chalcopyrite CuAlS2 (space group I-42d) (at 4 GPa) was studied in GGA-PBEsol, where its cell volume per atom equals 17.4 Å^3/atom. In experiments on CuAlS2 (I-42d) at ambient pressure, the volume is 18.38 Å³/atom (diffraction).

Mg3ZnO4 (space group Pmmm) (at 4 GPa) was studied in r²SCAN, where its cell volume per atom equals 9.2 Å^3/atom.

GeGaSbSe (space group P3m1) was studied in vdW-DF3-opt2, where its cell volume per atom equals 27.0 Å^3/atom.

Within GFN1-xTB (tight binding), Ti₄ZrN₄ (space group No. 87) (-4.5% isotropic strain within the (001) plane) is found to have a cell volume per atom of 10.0 Å^3/atom.

Within HISS, Mg₂La₂Li₂Si₃Ge (space group No. 5) is found to have a cell volume per atom of 20.7 Å^3/atom.

Within PET-OMat-S (machine-learned potential), CSi₄ (space group No. 44) is found to have a cell volume per atom of 15.7 Å^3/atom.

Within GGA-PBEsol, ordered PbS₀.₂₅Se₀.₇₅ (space group No. 47) is found to have a cell volume per atom of 27.7 Å^3/atom.

stannite-type Cu₂ZnGeSe₄ was studied in PET-MAD-S 1.6 (machine-learned potential), where its cell volume per atom equals 21.8 Å^3/atom. As measured, Cu2ZnGeSe4 (I-42m) has a volume of 21.73 Å³/atom (diffraction).

Within r²SCAN, KRhSe₂ (space group No. 160) is found to have a cell volume per atom of 23.0 Å^3/atom.

Within DFT-LDA, AlGaP2 (space group Pmn21) is found to have a cell volume per atom of 20.9 Å^3/atom.

Within GGA-PBEsol, Cu₄SnSiS₆ (space group No. 8) (-1.2% isotropic strain within the (001) plane) is found to have a cell volume per atom of 18.0 Å^3/atom.

K₆O₂Te (space group No. 162) was studied in HSE, where its cell volume per atom equals 34.7 Å^3/atom.